We ran DFT-PBEsol on AlIn3AsSb3 (space group Pmm2) (remark: without LO-TO splitting) and found that its highest zone-center phonon is 308 cm⁻¹.

When TiPtAuCu (space group I-4m2) is calculated with PET-MAD-S 1.6 (machine-learned potential) (remark: without LO-TO splitting), the highest zone-center phonon is 227 cm⁻¹.

When ordered Hf0.25Zr0.25Ti0.5S2 (space group No. 156) (-1% axial strain in the [11-20] direction) is calculated with MACE-MPA-0+D3(BJ) (machine-learned potential) (remark: without LO-TO splitting), the highest zone-center phonon is 350 cm⁻¹.

We ran r2SCAN+rVV10 on boron nitride (BN) (space group No. 42) (+6.75% shear deformation between [001] and [100]) (remark: without LO-TO splitting) and found that its highest zone-center phonon is 1414 cm⁻¹. Experiment gives unstrained BN (hexagonal layered (h-BN), P63/mmc) a highest zone-centre phonon of 1365 cm⁻¹ (powder, Raman spectroscopy).

We ran DFT-r2SCAN on LiNbO3-type zinc metagermanate (+2% [11-20] uniaxial strain, lateral dimensions fixed) (remark: without LO-TO splitting) and found that its highest zone-center phonon is 726 cm⁻¹.

When Ir3Ga2Al (space group P4/mmm) (+1.5% biaxial strain in the (001) plane) is calculated with DFT-PBEsol (remark: without LO-TO splitting), the highest zone-center phonon is 354 cm⁻¹.

When InTe (space group Fm-3m) (-2% uniaxial strain along [111]) is calculated with N12 (remark: without LO-TO splitting), the highest zone-center phonon is 76 cm⁻¹.

When ordered Ba0.5Sr0.5PdGa (space group No. 164) is calculated with DFT-PBEsol (remark: without LO-TO splitting), the highest zone-center phonon is 190 cm⁻¹.

We ran HSE06+D3(BJ) on skippenite (Bi2Se2Te) (space group No. 166) (+1.5% biaxial strain in (0001), no Poisson relaxation) (remark: without LO-TO splitting) and found that its highest zone-center phonon is 174 cm⁻¹. When unstrained Bi2Se2Te (rhombohedral tetradymite-type, R-3m) is measured, the highest zone-centre phonon is 159 cm⁻¹ (300 K, polarised micro-Raman).

When Cr3Si-type V3Pt is calculated with DFT-r2SCAN (remark: without LO-TO splitting), the highest zone-center phonon is 273 cm⁻¹.

When hafnium monosulfide (HfS) (space group No. 109) (-3% (001) biaxial strain) is calculated with DFT-PBEsol (remark: without LO-TO splitting), the highest zone-center phonon is 370 cm⁻¹.

We ran MACE-MPA-0+D3(BJ) (machine-learned potential) on CN (space group No. 58) (-1% axial strain in the [010] direction) (remark: without LO-TO splitting) and found that its highest zone-center phonon is 1176 cm⁻¹. When unstrained CN (Pbca) is measured, the highest zone-centre phonon is 2340 cm⁻¹ (20 K, Raman spectroscopy).

We ran DFT-r2SCAN on CoNiGe4 (space group No. 166) (pressure: 7.5 GPa) (remark: without LO-TO splitting) and found that its highest zone-center phonon is 273 cm⁻¹.

We ran DFT-PBEsol on YZn2Al (space group No. 38) (remark: without LO-TO splitting) and found that its highest zone-center phonon is 363 cm⁻¹.

When SnCl4 (space group I-42m) is calculated with HSE06+D3 (remark: without LO-TO splitting), the highest zone-center phonon is 390 cm⁻¹.

When Sc3InS (space group No. 221) is calculated with PET-MAD-S 1.6 (machine-learned potential) (remark: without LO-TO splitting), the highest zone-center phonon is 496 cm⁻¹.

We ran MACE-MPA-0 (machine-learned potential) on MnAg2AuS4 (space group No. 121) (+1% biaxial strain in (001), no Poisson relaxation) (remark: doubtful: it relaxed to a cell whose proportions differ from the given one's by over 8%; without LO-TO splitting) and found that its highest zone-center phonon is 336 cm⁻¹.

When La2CCl2 (space group No. 164) (in the unit cell of Gd2CCl2) is calculated with rVV10 (remark: without LO-TO splitting), the highest zone-center phonon is 484 cm⁻¹.

We ran PET-OMat-S (machine-learned potential) on ordered MgS0.25Se0.5Te0.25 (space group No. 160) (remark: without LO-TO splitting) and found that its highest zone-center phonon is 360 cm⁻¹.

We ran DFT-r2SCAN on In2Al2P3Sb (space group Cm) (remark: without LO-TO splitting) and found that its highest zone-center phonon is 431 cm⁻¹.

When IrPt2Zn (space group P4/mmm) is calculated with optB88-vdW (remark: without LO-TO splitting), the highest zone-center phonon is 206 cm⁻¹.

We ran SevenNet-l3i5 (machine-learned potential) on TbRu2B2 (space group No. 139) (remark: without LO-TO splitting) and found that its highest zone-center phonon is 487 cm⁻¹.

We ran DFT-r2SCAN on Ca2MgO3 (space group Immm) (at 1.5 GPa) (remark: without LO-TO splitting) and found that its highest zone-center phonon is 486 cm⁻¹.

When ordered PbSi1.5Ge0.5C2 (space group No. 119) is calculated with DFT-PBEsol (remark: without LO-TO splitting), the highest zone-center phonon is 652 cm⁻¹.